First-principles data

Pb3SeTe2 (P-3m1), at 2 GPa | DFT (PBE) | V/N 32.0 Å^3/atom
CoCuAg2 (P4/mmm) | SevenNet-l3i5 (machine-learned potential) | V/N 14.9 Å^3/atom
Tl2Ga2SeTe3 (Fmm2) | DFT (PBEsol) | V/N 28.6 Å^3/atom
Mn6AgZnN2 (P4/mmm), +2.4% uniaxial strain along [100] | DFT (PBEsol) | V/N 11.0 Å^3/atom
AgCu2Al (F-43m) | DFT (PBE) | V/N 14.1 Å^3/atom
ordered Cd0.25Zn0.75Te (P3m1) | DFT (PBE) | V/N 31.2 Å^3/atom
wurtzite InP (P6_3mc) | MACE-MPA-0+D3(BJ) (machine-learned potential) | V/N 25.9 Å^3/atom; vs lab value: InP (F-43m): volume = 25.03 Å³/atom (diffraction)
TiNbN2 (P4/mmm), -1% uniaxial strain along [100] | rVV10 | V/N 10.5 Å^3/atom
RhTe2 (Pnnm), +0.5% uniaxial strain along [010] | PET-OMat-S (machine-learned potential) | V/N 24.5 Å^3/atom; vs lab value: unstrained RhTe2 (Pa-3): volume = 22.27 Å³/atom (diffraction)
Zn2SSe (Cm) | PET-OMAD-S (machine-learned potential) | V/N 20.8 Å^3/atom
W2Ti2Si3Ge (Pmm2) | BLYP | V/N 15.9 Å^3/atom
AlB3N4 (Imm2), at 1.5 GPa | GFN1-xTB (tight binding) | V/N 10.3 Å^3/atom
LuGaO3 (C2/m) | SevenNet-l3i5 (machine-learned potential) | V/N 12.3 Å^3/atom
CsCl-type NiIn | DFT (PBE) | V/N 15.7 Å^3/atom
NbMoPt6 (P-6m2) | PET-OMat-S (machine-learned potential) | V/N 15.7 Å^3/atom
NaCoCl3 (Cmcm) | DFT (PBEsol) | V/N 19.1 Å^3/atom